Q: What does revTPSS give for Cu1 Ga3 K2 Se6 [C2/c]?
A: The atomic volume is 26.6 Å3/atom.
Experiment gives Cu1 Ga3 K2 Se6 (C2/c) a volume of 26.18 Å³/atom (293 K, diffraction).

Q: What does r2SCAN, at 300 K with vibrations give for Ca3Al2Si3O12 garnet?
A: The atomic volume is 10.5 Å3/atom.
Experiment gives it a volume of 10.38 Å³/atom (205 K, diffraction).

Q: What does LAK give for Pb1 Se2 Ta1 [P-6m2]?
A: The atomic volume is 26.0 Å3/atom.
Measurements on it find a volume of 23.96 Å³/atom (diffraction).

Task: estimate the PBE result for skutterudite CeFe4P12.
Answer: atomic volume 13.9 Å3/atom

Task: estimate the HSE06 result for TbFeO3 [Pnma].
Answer: atomic volume 11.3 Å3/atom
Experimentally, TbFeO3 (Pnma) has a volume of 11.39 Å³/atom (diffraction).

Task: estimate the SCAN result for alpha-SnSe [Pnma].
Answer: atomic volume 27.9 Å3/atom
As measured, SnSe (Fm-3m) has a volume of 27.27 Å³/atom (diffraction).

Task: estimate the BEEF-vdW result for Cr2 Hg1 Se4 [Fd-3m].
Answer: atomic volume 23.8 Å3/atom

Task: estimate the SCAN result for Hf2SnC MAX phase.
Answer: atomic volume 17.0 Å3/atom

Task: estimate the AM05 result for Li1 N1 O3 [R-3c].
Answer: atomic volume 9.9 Å3/atom

Task: estimate the PBE+D3 result for orpiment (As2S3).
Answer: atomic volume 22.0 Å3/atom
Experimentally, it has a volume of 23.14 Å³/atom (diffraction).

Q: What does BEEF-vdW give for AlB2-type ScB2 [P6/mmm]?
A: The atomic volume is 10.0 Å3/atom.
Measurements on it find a volume of 10.08 Å³/atom (diffraction).

Q: What does PBE0 give for B6 Sr1 [Pm-3m]?
A: The atomic volume is 10.4 Å3/atom.

Task: estimate the HSE06 result for chalcopyrite ZnGeAs2.
Answer: atomic volume 22.8 Å3/atom
In experiments on ZnGeAs2 (I-42d), the volume is 22.40 Å³/atom (diffraction).

Task: estimate the MS2 result for B2 LuIr [Pm-3m].
Answer: atomic volume 18.3 Å3/atom
As measured, it has a volume of 18.50 Å³/atom (diffraction).

Q: What does HSEsol give for olivine LiMnPO4?
A: The atomic volume is 10.5 Å3/atom.
When it is measured, the volume is 10.81 Å³/atom (diffraction).

Q: What does optB86b-vdW give for cubic CoSe2 [Pa-3]?
A: The atomic volume is 16.3 Å3/atom.
In the lab, CoSe2 (Pa-3) shows a volume of 16.76 Å³/atom (diffraction).